Calculated properties

Within DSH, BaZnOSe (Cmcm, #63) is found to have a computed smallest direct gap of 3.613 eV.
Within TASK, Ga₂Al₂PSb₃ (Amm2, #38) is found to have a computed smallest direct gap of 0.387 eV.
InScGaAl₂N₅ (Cm, #8) was studied in DFT (LDA), where its computed smallest direct gap equals 2.159 eV.
Within OFR2, scandium gallium aluminum nitride (ScGaAlN₃) (P3m1, #156) (+1% uniaxial strain along [1-100], other dimensions held) is found to have a computed smallest direct gap of 2.129 eV.
Within HSE12+SOC, Lu₂OSeF₂ (R-3m, #166) is found to have a computed smallest direct gap of 3.963 eV.
indium aluminum nitride (InAl₂N₃) (I-4m2, #119) (at 20 GPa) was studied in DFT-HSE06, where its computed smallest direct gap equals 3.477 eV.
Within HSE06+D3(BJ), yttrium indium selenide (YInSe₃) (P3m1, #156) is found to have a computed smallest direct gap of 1.490 eV.
Rb₂HOCl (P2₁/m, #11) was studied in DFT-r2SCAN, where its computed smallest direct gap equals 4.255 eV.
BaHgO2 (P63/mmc) was studied in DFT-HSE06, where its computed smallest direct gap equals 3.877 eV.
zinc gallium selenide (Zn₃Ga₂Se₆) (R3, #146) (+2% uniaxial strain along [0001]) was studied in DD-r²SCANH, where its computed smallest direct gap equals 2.602 eV.
Within DFT-PBEsol, cesium lead fluoride (CsPb₂F₅) (I4/mmm, #139) (-1.6% uniaxial strain along [100]) is found to have a computed smallest direct gap of 3.589 eV.
Li2InGaSe4 (I-4) was studied in DFT-HSE06, where its computed smallest direct gap equals 2.849 eV.
Within DFT-HSE06, Li₂CaMgBr₄Cl₂ (P1, #1) (+2% uniaxial strain along [010]) is found to have a computed smallest direct gap of 5.785 eV.
Within DFT-r2SCAN, scandium niobium selenide (ScNbSe₄) (C2/m, #12) is found to have a computed smallest direct gap of 0.788 eV.
Within HSE12, GeTiO4 (Cc) (+2% biaxial strain in the (100) plane, other dimensions held) is found to have a computed smallest direct gap of 6.814 eV.
Within DFT-HSE06, In₇P₂As₂Sb₃ (I-4m2, #119) is found to have a computed smallest direct gap of 0.266 eV.
Within DFT-HSE06, 2H-AgAlO₂ (+1% biaxial strain in the (0001) plane) is found to have a computed smallest direct gap of 4.179 eV.
Fr2NaScBr2Cl4 (I4/mmm) was studied in PBE0, where its computed smallest direct gap equals 5.816 eV.
Within DFT-HSE06, ZnTlAlSe3Te (P1) (-1% biaxial strain in the (001) plane) is found to have a computed smallest direct gap of 1.340 eV, a strain energy per atom of 1.051 meV atom⁻¹ and an average in-plane stress (tensile positive) of -0.605 GPa.
Within PBE0, CdInGaTe₂S₂ (P1, #1) is found to have a computed smallest direct gap of 2.538 eV.
magnesium zinc telluride (MgZnTe₂) (P-4m2, #115) (+0.5% biaxial strain in the (100) plane) was studied in DFT-HSE06, where its computed smallest direct gap equals 2.436 eV.
Within HISS, Rb₂TeO₃ (P321, #150) (-0.75% biaxial strain in the (0001) plane) is found to have a computed smallest direct gap of 5.503 eV, a strain energy per atom of 0.467 meV atom⁻¹ and an average in-plane stress (tensile positive) of -0.441 GPa.
titanium platinum sulfide (TiPt₃S₈) (P-3m1, #164) was studied in HSEsol, where its computed smallest direct gap equals 0.789 eV.
Within DFT-PBEsol, cadmium mercury sulfide (Cd₅Hg₃S₈) (P3m1, #156) is found to have a computed smallest direct gap of 0.256 eV.
TiAsH (F-43m, #216) was studied in HSE12 (remark: doubtful), where its computed smallest direct gap equals 0.498 eV.
Within TPSS, Si₃Ge₅ (Amm2, #38) is found to have a computed smallest direct gap of 0.491 eV.
CaMgSF2 (P4mm) was studied in AM05, where its computed smallest direct gap equals 3.502 eV.
CdI2-type HfSe₂ (-1% uniaxial strain along [0001]) was studied in rev-vdW-DF2, where its computed smallest direct gap equals 1.344 eV. In experiments on unstrained HfSe2 (1T, P-3m1), the smallest direct gap is 2.02 eV (reflectivity).
cesium lithium magnesium sulfide (CsLiMgS₂) (C2/m, #12) was studied in DFT-r2SCAN, where its computed smallest direct gap equals 3.805 eV.
Within DFT-r2SCAN, ScAlN2 (P-4m2) (+1% biaxial strain in the (110) plane) is found to have a computed smallest direct gap of 3.374 eV.
HfS3 (P21/m) (+1.8% shear strain between [100] and [010]) was studied in r²SCANh, where its computed smallest direct gap equals 2.000 eV. Experimentally, HfS3 (monoclinic ZrSe3-type, P21/m) has a smallest direct gap of 2.3 eV (nanostructure, UV-vis-NIR absorption).
Ga₂Al₃P₃As₂ (R3m, #160) (+1% biaxial strain in the (0001) plane, other dimensions held) was studied in DFT-HSE06, where its computed smallest direct gap equals 2.120 eV.